DFT results

Compound & Symmetry & System & Theory & Remark & Result & experiment \\
\hline
21R-silicon carbide & - & +3.6% strain along the [1$\bar{1}$00] axis, no transverse cell relaxation & r²SCAN & - & average nearest-neighbour interatomic distance 1.896 angstrom; minimum first-shell distance around Si 1.894 angstrom; longest Si bond length in the first coordination shell 1.933 angstrom & - \\
1T-TaSe2 & P-3m1 & +0.8% uniaxial strain along [11-20] & HSE06+D3(BJ) & - & calculated electronic band gap 0.00 eV & unstrained TaSe2 (P63/mmc): band gap 0 eV (a metal, no gap) \\
Ti$_{2}$Cd & I4/mmm, tetragonal & - & AM05 & - & softest optical mode frequency at q = 0 (negative if unstable) 115.5 1/cm & - \\
hafnium ditelluride (HfTe$_{2}$) & P$\bar{3}$m1, trigonal & under 1 GPa & LDA & - & softest optical mode frequency at q = 0 (negative if unstable) 107.8 1/cm & - \\
Ti$_{4}$In$_{3}$ & P6/mmm, hexagonal & - & WC & - & N(E) within ~0.2 eV of E$_{F}$ 0.551 states/eV per atom & - \\
CrCu3As2 & P-4m2 & - & LDA & - & N(E) within ~0.2 eV of E$_{F}$ 0.615 states/eV per atom; spin polarization around the Fermi energy 6.20 %; max. atomic spin moment m$_{s}$ 0.610 Bohr magnetons & - \\
BaHfBi$_{2}$ & R$\bar{3}$m, rhombohedral & (0001) in-plane biaxial strain of +1% & PBEsol & - & calculated electronic band gap 0.00 eV & - \\
Bi4SSeTe4 & No. 6 & - & PET-OMAD-S+D3(BJ) (machine-learned potential) & - & bulk modulus 47 GPa & - \\
Ta$_{3}$Cr$_{2}$ & I4/mmm, tetragonal & lattice parameters set to Ta$_{3}$Mo$_{2}$ values & HSE06 & without LO-TO splitting & highest-frequency Γ mode without LO–TO splitting 254 1/cm & - \\
Zn6SeSTe4 & I222, no. 23 & ε_biax = -2.4% in the (010) plane, all other strains zero & HSE06 & - & average nearest-neighbour interatomic distance 2.526 angstrom; minimum first-shell distance around S 2.416 angstrom; longest S bond length in the first coordination shell 2.416 angstrom & - \\
CoPdAu$_{2}$In & P3m1, trigonal & - & HSE06 & not the ground state; without LO-TO splitting & highest-frequency Γ mode without LO–TO splitting 216 1/cm & - \\
B2 CoAl & Pm-3m & +3% biaxial strain in the (111) plane & MACE-MPA-0 (machine-learned potential) & - & softest optical mode frequency at q = 0 (negative if unstable) 239.1 1/cm & - \\